First-principles data

## half-Heusler LuPtBi (F-43m)
AM05 results
longitudinal speed of sound: 3.48 km/s
transverse speed of sound: 1.84 km/s
Debye temperature: 213 K
experimental value: Debye temperature = 190 K (cubic half-Heusler, calorimetric, specific heat)